{"formula": "orthorhombic Hg2Cd2SeSTe2", "sg": "Pmm2", "case": "-1% biaxial strain in the (001) plane", "xc": "LDA", "a [Å]": 4.338, "length of lattice vector b [Å]": 17.38, "c lattice constant [Å]": 6.243, "density ρ [g cm⁻³]": 7.002, "average distance from each atom to its closest neighbor [Å]": 2.622, "minimum distance from Hg to its nearest neighbors [Å]": 2.575}
{"formula": "rhombohedral ordered Sc0.875In0.125N", "sg": "R-3m", "xc": "PBEsol", "remark": "doubtful: it includes the strain energy of another functional's geometry", "formation enthalpy [eV per atom]": -2.07}
{"formula": "trigonal Cu2ScAlO4", "sg": "P-3m1", "case": "on the lattice of Cu2GaAlO4", "xc": "HSE06", "computed bandgap [eV]": 3.27}
{"formula": "rhombohedral MgCr4S8", "sg": "R3m", "case": "+4.5% uniaxial strain along [11-20]", "xc": "LDA", "net spin moment [μB per atom]": 0.77}
{"formula": "monoclinic MgZnSi2O6", "sg": "C2/c", "xc": "PBEsol", "average volume per atom [Å^3/atom]": 10.9}
{"formula": "purple plague (AuAl2)", "sg": "Fm-3m", "case": "+1% uniaxial strain along [111]", "xc": "PBEsol", "average volume per atom [Å^3/atom]": 18.1, "lab value": "unstrained AuAl2 (Fm-3m): volume = 18.00 Å³/atom (diffraction)"}
{"formula": "L21 ZrCu2Al", "xc": "PBEsol", "average volume per atom [Å^3/atom]": 14.8}
{"formula": "hexagonal NbMnSi", "sg": "P-62m", "xc": "LAK", "remark": "doubtful: it includes the strain energy of another functional's geometry", "formation enthalpy [eV per atom]": -0.38}